Calculated properties

compound	space group	case	functional	remark	result	experiment
Fr5HBr4	I4/m	-	GGA-PBEsol	-	wavenumber of the lowest-lying optical phonon at the Brillouin zone centre (negative if imaginary) -25.28 cm-1; orientationally averaged electronic relative permittivity ε_r,∞ 2.883; isotropically averaged refractive index n(λ → ∞) 1.698; signed birefringence (n_ε − n_ω) -0.005	-
rubidium palladium hydride (Rb2PdH6)	Fm-3m	-0.8% uniaxial strain along [110]	M05-2X	-	theoretical E_gap 6.6 eV	-
Ge3Sn	R3m	-	GGA-PBEsol	-	ΔE_f 0.0 eV per atom	-
HgNO2	P21/c	at 1.5 GPa	DD-RSH-CAM+SOC	-	theoretical E_gap 4.3 eV	-
GaB4N3P2	Cm	-	r²SCAN	-	atomic volume 9 Å³/atom	-
Ag3Sb	Pmmn	+1.5% biaxial strain in the (010) plane	r²SCAN	-	d_max from Ag to its first coordination shell 3.176 Å; strain perpendicular to the (010) plane -1.559 %	-
kesterite Cu2ZnGeS4	I-4	-	r²SCAN	-	wavenumber of the lowest-lying optical phonon at the Brillouin zone centre (negative if imaginary) 80.74 cm-1	-
SrNiGeN	P4/nmm	-	SevenNet-0 (machine-learned potential)	-	wavenumber of the lowest-lying optical phonon at the Brillouin zone centre (negative if imaginary) 70.84 cm-1	-
ordered Cd0.25Mg0.75S0.5Te0.5	Pm	+1.5% biaxial strain in the (001) plane, other dimensions held	GGA-PBEsol	doubtful	orientationally averaged electronic relative permittivity ε_r,∞ 5.604; isotropically averaged refractive index n(λ → ∞) 2.367	-
Cd3Hg3Se5Te	P3m1	-	r²SCAN+D4+SOC	-	ΔE_f -0.5 eV per atom	-
TlTeS	P1	+2.25% biaxial strain in the (001) plane	r²SCAN+SOC	-	theoretical direct band gap 1.062 eV	-
cesium strontium iridium hydride (CsSrIrH6)	F-43m	-	r²SCAN	doubtful	hole conductivity effective mass (directional harmonic mean) 8.581 m₀	-
wurtzite CdTe	P63mc	+3% biaxial strain in the (11-20) plane	GGA-PBEsol	without LO-TO splitting	highest optical phonon frequency at Γ 136 cm-1	unstrained CdTe (F-43m): highest zone-centre phonon = 141 cm⁻¹ (Raman scattering)
ruthenium nitride (Ru2N)	Pnnm	-	HSE	-	theoretical E_gap 0.0 eV	-
Zn5S3Te2	C2	+3% uniaxial strain along [010], other dimensions held	GGA-PBEsol	-	wavenumber of the lowest-lying optical phonon at the Brillouin zone centre (negative if imaginary) 73.07 cm-1	-
intermetallic Ni3PdIn8	Pm-3m	-	HSE	-	atomic volume 20 Å³/atom	-